formula & space group & case & theory & remark & result & expt. \\
\hline
Bi₂CdS₃Cl₂ & C2/m & - & r2SCAN & - & atomic volume 24.8 Å^3/atom & - \\
LaScGeH & I4/mmm & - & r2SCAN & - & calculated band gap 0.00 eV & - \\
gold(I) sulfide (Au₂S) & Pn3̄m & - & HSE06 & - & formation energy -0.14 eV/atom & - \\
calcium hydride fluoride (CaHF) & F4̄3m & - & the Bethe-Salpeter equation (on r2SCAN's bands) & - & total oscillator strength of the lowest bright exciton 8.71 per nm³; exciton singlet–triplet splitting 452.4 meV; f_osc (first bright exciton, optimal polarization) 8.7 per nm³; Eb^BSE (lowest singlet exciton) 1.883 eV; first bright exciton energy above S1 0.000 meV; energy difference ΔE between the first non-dark singlet state and the lowest singlet state 0.000 meV & - \\
TiMo & Pm3̄m & - & r2SCAN & - & atomic volume 15.7 Å^3/atom & - \\
CaPb₃ & Pm3̄m & - & anisotropic Eliashberg theory in PBEsol & - & Tc obtained by solving the anisotropic Eliashberg equations 0.1 K & superconducting temperature = 0.84 K (L1_2) \\
LiGaPo2 & I-42d & - & HSE06 & - & calculated min. direct gap 1.40 eV & - \\
Y₃InO₆ & Ia3̄ & - & r2SCAN & - & electron DOS mass 0.38 m_0; electron effective mass in the lightest direction 0.39 m_0; largest principal value of the conduction-band effective mass tensor 0.39 m_0; splitting between the lowest and next conduction bands at the conduction band minimum 2.32 eV; DOS effective mass md* for holes 19.16 m_0; mh* along the lightest direction 9.00 m_0 & - \\
ThGeS & P4/nmm & - & r2SCAN+rVV10 & - & photon-energy span of the hyperbolic band 0.97 eV; metric chroma (C*) 4; CIE L* 71; colour coordinate a* 1; CIE b* 3; lowest plasma energy Ep over electric-field directions 1.10 eV & - \\
K₂Mg₂TeO₆ & C2/m & - & r2SCAN & - & magnetic moment per atom 0.00 μB/atom & - \\
Ga₂CrS₄ & C2/m & - & HSE06 & - & calculated min. direct gap 0.90 eV & - \\
HfSnO3 & R-3 & - & HSE06 & - & formation energy -2.59 eV/atom & - \\
YPd₂Ga₃ & P6/mmm & - & r2SCAN & - & photon-energy span of the hyperbolic band 0.00 eV; metric chroma (C*) 12; CIE L* 77; colour coordinate a* 0.00; CIE b* 12; lowest plasma energy Ep over electric-field directions 5.61 eV & - \\
PbSeO3 & P21/m & - & r2SCAN & - & formation energy -1.12 eV/atom & formation enthalpy = -537.6 kJ/mol (monoclinic, 298 K) \\
potassium thiocyanate (KSCN) & Cm & - & r2SCAN & - & energy relative to competing phases 66 meV per atom & - \\
PbPdF6 & R-3m & - & r2SCAN+rVV10 & - & volumetric mass density 6.77 g/cm3; atomization energy per atom 3.57 eV/atom & - \\
Mg₂Pt₃CuBi₃ & P3m1 & - & r2SCAN+rVV10 & - & formation energy -0.38 eV/atom & - \\
Ba2BiSb2 & Immm & - & r2SCAN+rVV10, for its lowest face & - & surface energy 0.45 J/m2; Φ 3.79 eV & - \\
calcium scandate (CaSc₂O₄) & Pnma & - & r2SCAN & - & averaged effective mass of the heavier carrier type (electron or hole) 2.23 m_0; ⟨m*⟩(heavier carrier)/⟨m*⟩(lighter carrier) 2.11 & - \\
Tb3Pd4In & P4/mmm & - & r2SCAN & 4f moments left out & magnetic moment per atom 0.00 μB/atom & - \\
chalcopyrite copper gallium sulfide & - & temperature: 300 & Boltzmann equation in r2SCAN & - & avg. lattice thermal conductivity (LTC) at 300 K with the r2SCAN meta-GGA 11.0 W/(m K); smallest eigenvalue of the κL tensor at 300 K (r2SCAN-BTE) 10.55 W/(m K); ratio of maximum to minimum directional lattice thermal conductivity at 300 K from the Boltzmann transport equation with the r2SCAN functional 1.14; average phonon linewidth-to-frequency ratio at 300 K from the Boltzmann transport equation with r2SCAN 2.8 %; fraction of the phonon thermal conductivity carried by interband tunneling at 300 K (r2SCAN BTE) 2 % & thermal conductivity = 9.3 W/(m K) (295 K) \\
CaNiAs & I4₁md & - & r2SCAN, for the best-conducting or the mean polarisation & above a zero of ε1 at 1.08 eV that is too damped to count & lowest plasmon excitation energy (polarization-averaged or polarized along the best-conducting direction) 14.97 eV & - \\
PbCl2-type barium bromide chloride & Pnma & - & HSE06 & - & calculated band gap 5.61 eV & - \\
BaMo₃Te₃ & P6₃/m & - & r2SCAN+rVV10 & - & atomic volume 25.9 Å^3/atom & - \\